orthorhombic NbCu3Se2S2 [Cmm2]
functional: r²SCAN
elastic constant (C11): 82.4 GPa
elastic constant (C12): 32.5 GPa
elastic constant (C13): 16.1 GPa
elastic constant (C22): 71.1 GPa
elastic constant (C23): 15.5 GPa
elastic constant (C33): 90.8 GPa

HgBeTe2 [I-42d]
functional: r²SCAN+rVV10 and r²SCAN
elastic constant (C11): 76.0 GPa
elastic constant (C12): 41.8 GPa
elastic constant (C13): 40.7 GPa
elastic constant (C33): 68.4 GPa
elastic constant (C44): 32.1 GPa
elastic constant (C66): 34.6 GPa

monoclinic RuFeLaSrO6 [Pc]
functional: r²SCAN+U and HSE06
elastic constant (C46): -1.5 GPa

monoclinic Y13Lu3O24 [C2]
functional: r²SCAN
elastic constant (C11): 246 GPa
elastic constant (C12): 114 GPa
elastic constant (C13): 94.7 GPa
elastic constant (C22): 227 GPa
elastic constant (C23): 115 GPa
elastic constant (C33): 247 GPa

orthorhombic Cd2HgTe3 [Cmc21]
functional: r²SCAN+rVV10 and r²SCAN
elastic constant (C11): 60.5 GPa
elastic constant (C12): 36.5 GPa
elastic constant (C13): 29.3 GPa
elastic constant (C22): 60.6 GPa
elastic constant (C23): 29.4 GPa
elastic constant (C33): 73.0 GPa

orthorhombic SnBa3S4 [Pmm2]
functional: r²SCAN+rVV10 and r²SCAN
elastic constant (C11): 73.2 GPa
elastic constant (C12): 27.3 GPa
elastic constant (C13): 45.4 GPa
elastic constant (C22): 52.2 GPa
elastic constant (C23): 11.6 GPa
elastic constant (C33): 72.1 GPa

tetragonal Nd4Na5Si4O16F [I-4]
functional: r²SCAN
elastic constant (C11): 149 GPa
elastic constant (C12): 83.3 GPa
elastic constant (C13): 71.5 GPa
elastic constant (C33): 166 GPa
elastic constant (C44): 50.5 GPa
elastic constant (C66): 36.9 GPa

As2TeSe2 [R3m]
functional: r²SCAN+rVV10 and r²SCAN
elastic constant (C11): 104 GPa
elastic constant (C12): 34.9 GPa
elastic constant (C13): 20.0 GPa
elastic constant (C33): 39.1 GPa
elastic constant (C44): 17.7 GPa
elastic constant (C14): -9.7 GPa

orthorhombic Sr5B3O9Cl [C2221]
functional: r²SCAN
elastic constant (C11): 171 GPa
elastic constant (C12): 47.6 GPa
elastic constant (C13): 59.4 GPa
elastic constant (C22): 110 GPa
elastic constant (C23): 55.4 GPa
elastic constant (C33): 126 GPa

MgCdTe2 [Cm]
functional: r²SCAN+rVV10 and r²SCAN
elastic constant (C46): 4.2 GPa

monoclinic Mg3Te2Se [Cc]
functional: r²SCAN+rVV10 and r²SCAN
elastic constant (C11): 66.2 GPa
elastic constant (C12): 32.8 GPa
elastic constant (C13): 28.2 GPa
elastic constant (C22): 66.0 GPa
elastic constant (C23): 28.5 GPa
elastic constant (C33): 70.0 GPa

InAlTe3 [Cc]
functional: r²SCAN+rVV10 and r²SCAN
elastic constant (C44): 16.9 GPa
elastic constant (C55): 11.3 GPa
elastic constant (C66): 18.8 GPa
elastic constant (C15): 5.2 GPa
elastic constant (C25): -6.2 GPa
elastic constant (C35): -4.3 GPa

MgCd4Se5 [R3m]
functional: r²SCAN+rVV10 and r²SCAN
elastic constant (C11): 78.2 GPa
elastic constant (C12): 43.2 GPa
elastic constant (C13): 38.5 GPa
elastic constant (C33): 82.9 GPa
elastic constant (C44): 12.8 GPa
elastic constant (C14): -6.6 GPa

orthorhombic YBO2Se [Cmc21]
functional: r²SCAN
elastic constant (C44): 47.0 GPa
elastic constant (C55): 19.1 GPa
elastic constant (C66): 0.8 GPa

hexagonal CsCaCO3F [P-62m]
functional: r²SCAN
elastic constant (C11): 99.9 GPa
elastic constant (C12): 38.1 GPa
elastic constant (C13): 30.0 GPa
elastic constant (C33): 95.1 GPa
elastic constant (C44): 22.7 GPa

tetragonal ZnCd2MgSe4 [I-4]
functional: r²SCAN+rVV10 and r²SCAN
elastic constant (C11): 70.2 GPa
elastic constant (C12): 49.4 GPa
elastic constant (C13): 49.4 GPa
elastic constant (C33): 69.7 GPa
elastic constant (C44): 25.7 GPa
elastic constant (C66): 26.3 GPa

rhombohedral VInMg2O6 [R3]
functional: r²SCAN
elastic constant (C11): 278 GPa
elastic constant (C12): 119 GPa
elastic constant (C13): 85.8 GPa
elastic constant (C33): 262 GPa
elastic constant (C44): 58.6 GPa
elastic constant (C14): 16.4 GPa

orthorhombic bismuth metasilicate [Cmc21]
functional: r²SCAN
elastic constant (C11): 128 GPa
elastic constant (C12): 63.3 GPa
elastic constant (C13): 24.7 GPa
elastic constant (C22): 149 GPa
elastic constant (C23): 27.5 GPa
elastic constant (C33): 167 GPa

rhombohedral GaMg2SbO6 [R3]
functional: r²SCAN
elastic constant (C11): 330 GPa
elastic constant (C12): 130 GPa
elastic constant (C13): 107 GPa
elastic constant (C33): 313 GPa
elastic constant (C44): 92.0 GPa
elastic constant (C14): 14.0 GPa

monoclinic BiKP2Se6 [P21]
functional: r²SCAN+rVV10 and r²SCAN
elastic constant (C44): 17.4 GPa
elastic constant (C55): 13.0 GPa
elastic constant (C66): 10.6 GPa
elastic constant (C15): 1.1 GPa
elastic constant (C25): 0.6 GPa
elastic constant (C35): 2.7 GPa

LiAsSe2 [Cc]
functional: r²SCAN
elastic constant (C11): 46.7 GPa
elastic constant (C12): 7.9 GPa
elastic constant (C13): 13.5 GPa
elastic constant (C22): 48.8 GPa
elastic constant (C23): 7.8 GPa
elastic constant (C33): 46.2 GPa

MgZnTeSe [R3m]
functional: r²SCAN+rVV10 and r²SCAN
elastic constant (C11): 86.3 GPa
elastic constant (C12): 38.3 GPa
elastic constant (C13): 30.8 GPa
elastic constant (C33): 85.0 GPa
elastic constant (C44): 15.8 GPa
elastic constant (C14): -7.0 GPa

HfZrSeS5 [Pm]
functional: r²SCAN+rVV10 and r²SCAN
elastic constant (C46): 2.0 GPa

MoO2Br2 [Cc]
functional: r²SCAN+rVV10 and r²SCAN
elastic constant (C46): -3.1 GPa

tetragonal ordered Hg0.5Zn0.5S [I-42d]
functional: r²SCAN
elastic constant (C11): 88.3 GPa
elastic constant (C12): 60.0 GPa
elastic constant (C13): 58.9 GPa
elastic constant (C33): 83.7 GPa
elastic constant (C44): 33.8 GPa
elastic constant (C66): 34.6 GPa

V6O5F19 [Cm]
functional: r²SCAN+U+rVV10 and HSE06
elastic constant (C44): 28.4 GPa
elastic constant (C55): 35.0 GPa
elastic constant (C66): 27.4 GPa
elastic constant (C15): 15.5 GPa
elastic constant (C25): -0.2 GPa
elastic constant (C35): 18.0 GPa

monoclinic ordered Cd0.5Zn0.5S [Cm]
functional: r²SCAN
elastic constant (C11): 115 GPa
elastic constant (C12): 40.5 GPa
elastic constant (C13): 51.8 GPa
elastic constant (C22): 106 GPa
elastic constant (C23): 55.1 GPa
elastic constant (C33): 104 GPa

orthorhombic La4O4SeS2 [Amm2]
functional: r²SCAN
elastic constant (C11): 143 GPa
elastic constant (C12): 49.9 GPa
elastic constant (C13): 50.5 GPa
elastic constant (C22): 176 GPa
elastic constant (C23): 61.7 GPa
elastic constant (C33): 121 GPa

rhombohedral TiFe3Bi3SrO12 [R3]
functional: r²SCAN+U and HSE06
elastic constant (C15): 0.8 GPa

zinc-blende gallium(III) antimonide [F-43m]
functional: r²SCAN+rVV10 and r²SCAN
elastic constant (C11): 88.8 GPa
elastic constant (C12): 39.7 GPa
elastic constant (C44): 44.2 GPa
measured: C11 88.5 GPa (cubic, 298 K), C12 40.2 GPa (300 K), C44 43.25 GPa (zincblende, single crystal, 298 K)

monoclinic Be2Si2AsP3 [C2]
functional: r²SCAN
elastic constant (C46): 0.5 GPa

rhombohedral MnZnTeSe [R3m]
functional: r²SCAN+rVV10 and HSE06
elastic constant (C11): 86.6 GPa
elastic constant (C12): 41.3 GPa
elastic constant (C13): 34.5 GPa
elastic constant (C33): 84.0 GPa
elastic constant (C44): 15.9 GPa
elastic constant (C14): -6.6 GPa